First-principles data

YScRuO₆ [P3̄1c, No. 163] by DFT-r2SCAN → volume 12.6 Å3/atom
BaAgSnTe₃ [P2₁/m, No. 11] by r²SCAN+rVV10 → volume 32.7 Å3/atom
Cr₂CoP₃ [Pm, No. 6] by DFT-r2SCAN → volume 12.4 Å3/atom
Hf₂WCr₃ [R3̄m, No. 166] by DFT-r2SCAN → volume 15.7 Å3/atom
TlMoBr6 [P-1] by r²SCAN+U+rVV10 → volume 29.2 Å3/atom
La₅Ga₄ [C2/m, No. 12] by DFT-r2SCAN → volume 28.6 Å3/atom
LiSrNpO₅ [C2/c, No. 15] by DFT-r2SCAN → volume 15.0 Å3/atom
Na2LiCdCl5 [Cmc21] by DFT-r2SCAN → volume 22.9 Å3/atom
K2Cu2NpTe4 [C2/m] by r²SCAN+rVV10 → volume 29.6 Å3/atom
Pd2AuF8 [C2/m] by DFT-r2SCAN → volume 14.3 Å3/atom
CH₃CeO₇S [P4₃, No. 78] by r²SCAN+U → volume 11.0 Å3/atom [observed: volume = 11.08 Å³/atom (293 K, diffraction)]
K₃In₂As₃ [Cmce, No. 64] by r²SCAN+rVV10 → volume 30.8 Å3/atom [observed: volume = 31.15 Å³/atom (diffraction)]